Simulation summary

InGaAlSb3 in Imm2 by HSE06@PBE -> computed band gap Eg 0.89 eV
Cr3S4-type FeTi2S4 in C2/m by DFT (PBE) -> magnetic moment 0.32 μB/atom
ordered Hf2TiSi0.5Ge0.5O8 in No. 115, neutral missing oxygen atom (site 2 of 4), 24-atom supercell, referenced to the pure elements by PW91 (remark: doubtful: it includes the strain energy of another functional's geometry) -> ΔEf 6.07 eV
PdNi4 in R-3m, (10-11) surface, 6.7 Å film by DFT (PBE) -> average nearest-neighbor distance ⟨dNN⟩ 2.433 Å, extent of the slab's atomic coordinates along the surface normal 5.745 Å, shortest nearest-neighbor distance 2.394 Å
RbCd4As3 in R-3m, Se substituting for As (8-fold site), 1 in 12 by MACE-MPA-0 (machine-learned potential) -> substitution energy E_sub -0.63 eV
ordered ZrS1.5Te0.5 in No. 156, +3% biaxial strain in the (0001) plane, indexed on the ordered cell by DFT (r2SCAN) (remark: doubtful: the average over energy may be far from the value at the Fermi level itself, and can even change the other way) -> density of electronic states g(E) within roughly 0.4 eV on either side of the Fermi level 0.390 states/eV per atom
ordered BiSbSe0.5TeS1.5, ultrathin sheet by PBE0@PBE -> computed band gap Eg 1.38 eV
HfTi2TaNb2N6 in No. 25 by DFT (r2SCAN) -> volume 10.5 A^3/atom
Al2CS(11-20) surface in No. 160, 3.5 Å thick film by DFT (r2SCAN) -> specific surface energy 0.76 J m-2
Mg3Cd3S3Te2Se in No. 157 by HSE06@PBE -> computed Eg^dir 1.799 eV
HfNbW4Zr2Si8 in No. 6 by PET-OMat-S (machine-learned potential) -> volume 15.6 A^3/atom
Ge2Si3C3Sn2 in No. 156, substitutional arsenic on the tin site (3-fold site), site fraction 1/6 by DFT (r2SCAN) -> substitution energy E_sub 1.64 eV
ordered CdS0.75Te0.25(11-20) surface in No. 166, 5.8 Å thick film by DFT (r2SCAN) -> average nearest-neighbor distance ⟨dNN⟩ 2.708 Å, extent of the slab's atomic coordinates along the surface normal 4.402 Å, shortest nearest-neighbor distance 2.643 Å
OsO3 in No. 221, substitutional chlorine on the oxygen site, site fraction 1/24 by DFT (PBEsol) (remark: doubtful: it includes the strain energy of another functional's geometry) -> substitution energy E_sub 1.87 eV
ordered Hf0.5Zr0.5Se2 in No. 12, ultrathin sheet, N = 2 layers by DFT (PBEsol) -> directional harmonic mean hole mass ⟨1/mh*⟩⁻¹ 0.171 m₀
ordered In0.25Ga0.25Al0.5N in No. 111 by DFT (PBE) -> lattice parameter a 4.598 Å, c 4.593 Å
HfZrS4 in C2/m, sheet, 1 layer by DFT (PBEsol) -> ionization potential (IP) 6.40 eV
Ge4S2SeTe, sheet by PBE+rVV10L (remark: doubtful) -> ionization potential (IP) 4.27 eV
Co3NiSi4 in No. 146, neutral missing nickel atom, 32-atom supercell, referenced to the pure elements by DFT (PBEsol) -> ΔEf 1.31 eV
RuAl in No. 166 by rVV10 -> computed band gap Eg 0.00 eV; vs measured: RuAl (Pm-3m): band gap = 0 eV (metallic, no gap)
ordered Sn3Ge1.5Si0.5Pb in No. 5 by DFT (PBE) -> ρ_calc 5.785 g/cm³, average nearest-neighbor distance ⟨dNN⟩ 2.716 Å, lattice parameter a 14.33 Å, lattice parameter b 6.403 Å, c 9.061 Å, angle β between the conventional lattice vectors a and c 108.6 degrees
In3NP2 in No. 6, substitutional oxygen on the nitrogen site (site 2 of 2), site fraction 1/4 by DFT (LDA) (remark: doubtful: it includes the strain energy of another functional's geometry) -> substitution energy E_sub -2.23 eV
WMoS2Se2, sheet by r2SCAN+rVV10 (remark: doubtful) -> CBM depth below vacuum 4.47 eV
KCaCO3F in No. 187 by vdW-DF-cx -> computed widest band gap in the vicinity of the Fermi level 4.637 eV, computed HOMO-LUMO energy gap ΔEHL 4.637 eV